Simulation summary

## Gd4As3Te (space group Pm-3m)
DFT (r2SCAN) results
largest atomic moment: 7.05 μB
magnetisation: 0.00 T
size of the spin polarisation at Fermi level: 0.0 %
lead of parallel spins over the best other order: -15 meV per magnetic atom

## RbBe4Sb3 (space group R-3m)
DFT (r2SCAN) results
formation energy: 0.04 eV per atom

## Cu2SiSe3 (space group Imm2)
HSE06 with spin-orbit coupling results
calculated band gap: 0.49 eV

## TmCrTeO6 (space group P-31c)
r2SCAN+rVV10 results
bulk modulus: 176 GPa

## LiSrAs (space group Pnma)
hybrid DFT (HSE06) results
calculated band gap: 1.69 eV

## RuAt2 (space group Fd-3m)
DFT (r2SCAN) results
magnetic moment: 0.00 μB per atom

## Tm3Sc4S8 (space group R-3m)
DFT (PBE) results
density: 5.24 g/cm³
energy above competing phases: -12 meV/atom
states at Fermi level: 0.40 per eV per atom

## CeCr2B6 (space group Immm), no spin
DFT (PBE) results
volume: 9.3 Å³ per atom
expt.: CeCr2B6 (Immm): volume = 9.40 Å³/atom (diffraction)

## Mn3(BO3)2 (space group C2/m)
r2SCAN+U results
volume: 10.8 Å³ per atom
expt.: Mn3(BO3)2 (Pnnm): volume = 10.35 Å³/atom (diffraction)

## NiFeAlO4 (space group P4122)
r2SCAN+U results
magnetic moment: 1.00 μB per atom
expt.: NiFeAlO4 (Fd-3m): saturation moment per atom = 0.06 μB (quenched from 1350 C, extrapolated to 0 K)

## CaCuP (space group P63/mmc)
HSEsol results
formation energy: -0.98 eV per atom

## Sr2CuRuO6 (space group I4/m)
DFT (r2SCAN) results
largest atomic moment: 1.28 μB
magnetisation: 0.00 T
size of the spin polarisation at Fermi level: 0.0 %
lead of parallel spins over the best other order: -29 meV per magnetic atom

## Rb3Sc2CrO6 (space group C2/m)
DFT (PBEsol) results
volume: 13.8 Å³ per atom

## Ta3CP (space group Cmcm)
DFT (r2SCAN) results
shear modulus: 118 GPa
Young's modulus: 309 GPa

## Ni6InSn (space group P-6m2)
DFT (r2SCAN) results
density: 9.67 g/cm³
energy above competing phases: 29 meV/atom
cohesive energy: 4.29 eV/atom
states at Fermi level: 0.79 per eV per atom

## Ni3Ta2S8 (space group Fmmm)
DFT (PBE) results
formation energy: -0.71 eV per atom

## CaPt4B4 (space group P42/n)
DFT (r2SCAN) results
magnetic moment: 0.00 μB per atom

## LaIrPbH2 (space group P63/mmc)
DFT (r2SCAN) results
shear modulus: 32 GPa
Young's modulus: 86 GPa

## Li2Ni6B (space group Fm-3m)
DFT (PBE) results
density: 6.41 g/cm³
energy above competing phases: 38 meV/atom
cohesive energy: 4.33 eV/atom
states at Fermi level: 1.00 per eV per atom

## CsNa2BP2 (space group I4/mmm)
hybrid DFT (HSE06) results
calculated least direct gap: 2.82 eV

## NbON (space group P3m1)
r2SCAN+rVV10 results
density: 5.24 g/cm³
energy above competing phases: 356 meV/atom
cohesive energy: 6.50 eV/atom

## Eu8Cl15F (space group P21/m)
r2SCAN+rVV10 results
remark: the magnetic order is undecided
magnetic moment: 2.33 μB per atom

## NaBa2AsTe (space group P4/nmm)
r2SCAN+rVV10 results
volume: 35.2 Å³ per atom

## CdFeF6 (space group P-31c)
r2SCAN+U results
formation energy: -2.24 eV per atom

## RbMn4SbP2 (space group P4mm)
r2SCAN+rVV10 results
volume: 21.9 Å³ per atom

## bismite (Bi2O3)
r2SCAN+rVV10 results
bulk modulus: 68 GPa
expt.: bulk modulus = 85.4 GPa (alpha, monoclinic, powder, 300 K, high-pressure synchrotron XRD)

## MgHAsO4 (space group P2/c)
r2SCAN+D3 results
density: 4.63 g/cm³
energy above competing phases: 65 meV/atom

## NaNi2TeO6 (space group R3)
r2SCAN+rVV10 results
formation energy: -1.30 eV per atom

## CsPd2Br5 (space group C2/c)
r2SCAN+rVV10 results
density: 5.13 g/cm³
energy above competing phases: 79 meV/atom
cohesive energy: 2.90 eV/atom

## Ni2CoGaSe4 (space group P1)
DFT (r2SCAN) results
gain of a non-collinear order over the lowest collinear one: 0.0 meV per magnetic atom
gain of a non-collinear order with the crystal held: 0.0 meV per magnetic atom
gain of a non-coplanar order over the lowest flat or collinear one: 0.0 meV per magnetic atom
gain of the lowest order found, collinear or not, over the try's own: 0.0 meV per magnetic atom
net moment per magnetic atom with spins free to turn: 0.00 μB
magnetisation with spins free to turn: 0.00 T

## NaMn2O4 (space group Imma)
r2SCAN+U results
remark: the magnetic order is undecided
largest atomic moment: 3.44 μB
magnetisation: 1.04 T
lead of parallel spins over the best other order: 1 meV per magnetic atom

## Y4BiO4Br (space group Imma)
hybrid DFT (HSE06) results
calculated band gap: 1.88 eV